tetragonal NbAl [P4/nmm, no. 129] by r2SCAN meta-GGA => room-temperature resistivity 32.3 μΩ·cm
trigonal Ga4Al2PSb5 [P3m1, no. 156] by SevenNet-0 (machine-learned potential) => formation energy from the elements -0.17 eV/atom
cubic Ti2WPt [Fm-3m, no. 225] by EAM (force field) (remark: without LO-TO splitting) => top zone-centre optical mode 230 cm⁻¹
TiTa2V3N6 [P3m1] by DFT-LDA => N(E) within ~0.4 eV of EF 0.345 states/eV per atom
POCl [P4/nmm] by HSE06+D3 => volume per atom 14.6 Å³/atom
MgGaAlO4 [Imma], on the lattice of MgInAlO4 by r2SCAN+D3(BJ) => calculated bandgap 3.88 eV
CrGe2 [I4/mmm] by GGA-PBEsol => formation energy from the elements -0.03 eV/atom
cubic Rb2LiMoF6 [Fm-3m, no. 225] by r2SCAN+D3(BJ) => total magnetic moment per atom 0.30 μ_B/atom
rhombohedral Sb, +1% biaxial strain in the (11-20) plane by r2SCAN meta-GGA (remark: without LO-TO splitting) => top zone-centre optical mode 159 cm⁻¹ [expt.: unstrained Sb (R-3m): highest zone-centre phonon = 150.8 cm⁻¹ (single crystal, 290 K, femtosecond pump-probe reflectivity)]
tetragonal BaMg2As2 [I4/mmm, no. 139] by r2SCAN+rVV10 => volume per atom 25.5 Å³/atom
SrPtP2 [P2/m] by GGA-PBEsol => theoretical density 6.774 g/cm^3, mean nearest-neighbour (NN) spacing 2.468 angstrom, lattice parameter a 4.501 angstrom, lattice constant b 3.894 angstrom, c-axis length 4.851 angstrom, angle β between the conventional lattice vectors a and c 96.42 deg
KSnFI2 [P21/m], +1.5% biaxial strain in the (001) plane by SevenNet-l3i5+D3(BJ) (machine-learned potential) (remark: doubtful: it relaxed to a cell whose proportions differ from the given one's by over 8%) => volume per atom 32.0 Å³/atom